First-principles data

When In2GaP3 (indium gallium phosphide) (space group Imm2) is calculated with r2SCAN (remark: doubtful: it includes the strain energy of another functional's geometry), the E_form is -0.40 eV/atom.
We ran RPBE on β-manganese dioxide and found that its total magnetic moment per atom is 0.00 μ_B/atom.
We ran LDA on bismuth manganite (space group R3c) (remark: doubtful: it includes the strain energy of another functional's geometry) and found that its relative energy vs. the R3m polymorph is -26.35 meV/atom.
When Sn3Si5 (tin silicide) (space group P3m1) is calculated with SCAN (remark: doubtful: it includes the strain energy of another functional's geometry), the E_form is 0.22 eV/atom.
When Nb2TaN3 (space group C2/m) is calculated with PBEsol, the E_form is -1.16 eV/atom.
When Sc5BN6 (space group P3m1) is calculated with r2SCAN, the crystallographic density D_x is 3.341 g/cm^3, the average nearest-neighbor distance is 1.971 angstrom, the length of lattice vector a is 3.474 angstrom, the unit-cell edge length c is 15.20 angstrom and the average distance from the Sc site to its 4 nearest neighbors is 2.089 angstrom.
When Zr3TiO6Te2 (space group Pm) (+1.6% biaxial strain in the (010) plane) is calculated with r2SCAN, the volume per atom is 17.3 Å³ per atom.
We ran PBE+D3(BJ) on HgSiSb2 (space group R3m) and found that its density of states within about 0.2 eV of the Fermi energy is 0.251 states/eV per atom and its Fermi velocity averaged over the Fermi surface is 9.342 10⁵ m/s.
We ran SevenNet-0 (machine-learned potential) on AlYO3 (space group P3m1) (at 10 GPa) and found that its volume per atom is 10.9 Å³ per atom. When AlYO3 (P63/mmc) at ambient pressure is measured, the volume is 12.34 Å³/atom (diffraction).
When hexagonal tantalum diboride (+3.38% [11-20]/[1-100] shear strain) is calculated with PET-MAD-S 1.6 (machine-learned potential), the lowest optical phonon frequency at Γ (imaginary shown as negative) is 398.8 1/cm.
We ran GW (G0W0@PBEsol) on LaYAl2O6 (lanthanum yttrium aluminum oxide) (space group R32) and found that its theoretical direct gap E_g,dir is 6.954 eV.
When a sheet of aluminum nitride is calculated with PBE, the VBM depth below vacuum is 5.32 eV.
When SnSi9 (space group I-4m2) is calculated with SevenNet-l3i5 (machine-learned potential), the isotropic shear modulus μ (Hill approximation) is 40.45 GPa, the aggregate Young's modulus Y (VRH) is 103.6 GPa, the C11 is 139.1 GPa, the C12 is 42.45 GPa, the C13 is 56.04 GPa and the C33 is 119.6 GPa.
We ran PBE+D3(BJ) on CuP2BiSe6 (space group P-31c) (uniaxial ε_[11-20] = +1.5%, ε_⊥ = 0) and found that its average nearest-neighbor distance is 2.319 angstrom, its d_min(P–first shell) is 2.211 angstrom and its longest P–X distance (X = first-shell neighbor) is 2.265 angstrom.
We ran PET-MAD-S 1.6+D3(BJ) (machine-learned potential) on Bi5SbTe6 (space group P3m1) and found that its isotropic shear modulus μ (Hill approximation) is 15.89 GPa, its aggregate Young's modulus Y (VRH) is 40.63 GPa, its C11 is 60.39 GPa, its C12 is 19.49 GPa, its C13 is 22.61 GPa and its C33 is 33.95 GPa.
When KLiTe (potassium lithium telluride) (space group P4/nmm) (under biaxial strain of +1.5% in the (001) plane) is calculated with PBEsol, the electron effective mass m* is 0.24 m₀.